{"compound": "calcium scandium bismuth oxide Ca2ScBiO6", "space_group": "R-3", "method": "r2SCAN meta-GGA", "remark": "without LO-TO splitting", "top optical phonon [cm⁻¹]": 694}
{"compound": "delafossite CuInO2", "space_group": "R-3m", "system": "+2.4% shear deformation between [11-20] and [1-100]", "method": "DFT (PBEsol)", "remark": "without LO-TO splitting", "top optical phonon [cm⁻¹]": 656, "measured": "unstrained CuInO2 (3-layer polytype, R-3m): highest zone-centre phonon = 678 cm⁻¹ (powder, Raman)"}
{"compound": "CsRb3Tl2Ag2Te4", "space_group": "Pm", "system": "lattice parameters set to CsRb3Tl2In2Te4 values", "method": "r2SCAN meta-GGA", "remark": "without LO-TO splitting", "top optical phonon [cm⁻¹]": 138}
{"compound": "KHI2", "space_group": "I4/mcm", "method": "DFT (PBEsol)", "remark": "without LO-TO splitting", "top optical phonon [cm⁻¹]": 896}
{"compound": "tin silicide SnSi5", "space_group": "I-4m2", "method": "DFT (PBEsol)", "remark": "without LO-TO splitting", "top optical phonon [cm⁻¹]": 476}
{"compound": "cadmium hafnium oxide Cd2HfO4", "space_group": "C2/m", "method": "HSE06 hybrid DFT", "remark": "without LO-TO splitting", "top optical phonon [cm⁻¹]": 691}
{"compound": "copper nickel tin oxide Cu2NiSnO4", "space_group": "P2/m", "method": "PET-OMat-S (machine-learned potential)", "remark": "without LO-TO splitting", "top optical phonon [cm⁻¹]": 654}
{"compound": "lithium silver telluride Li3AgTe", "space_group": "P63/m", "method": "HSE06 hybrid DFT", "remark": "without LO-TO splitting", "top optical phonon [cm⁻¹]": 335}
{"compound": "1T-VS2", "space_group": "P-3m1", "system": "-1.2% axial strain in the [11-20] direction", "method": "rVV10", "remark": "without LO-TO splitting", "top optical phonon [cm⁻¹]": 404, "measured": "unstrained VS2 (P-3m1): highest zone-centre phonon = 390 cm⁻¹ (powder, 5 K, far-infrared absorption in a CsI pellet)"}
{"compound": "MnFe2Ni intermetallic", "space_group": "I4/mmm", "system": "under biaxial strain of +2% in the (001) plane, other dimensions fixed", "method": "DFT (PBEsol)", "remark": "doubtful; without LO-TO splitting", "top optical phonon [cm⁻¹]": 254}
{"compound": "Be5Hf intermetallic", "space_group": "P6/mmm", "method": "r2SCAN meta-GGA", "remark": "without LO-TO splitting", "top optical phonon [cm⁻¹]": 732}
{"compound": "RbYSTe", "space_group": "R3m", "method": "vdW-DF-cx", "remark": "without LO-TO splitting", "top optical phonon [cm⁻¹]": 237}
{"compound": "InGa3P2As2", "space_group": "P3m1", "system": "at a pressure of 4 GPa", "method": "GFN1-xTB (tight binding)", "remark": "without LO-TO splitting", "top optical phonon [cm⁻¹]": 384}
{"compound": "HfNbPd4", "space_group": "Pmmm", "method": "DFT (PBEsol)", "remark": "without LO-TO splitting", "top optical phonon [cm⁻¹]": 207}
{"compound": "hafnium niobium carbide Hf2NbC2", "space_group": "R-3m", "method": "DFT (PBEsol)", "remark": "without LO-TO splitting", "top optical phonon [cm⁻¹]": 621}
{"compound": "RbKBaSrBr6", "space_group": "R3", "method": "PET-OMAD-S+D3(BJ) (machine-learned potential)", "remark": "without LO-TO splitting", "top optical phonon [cm⁻¹]": 153}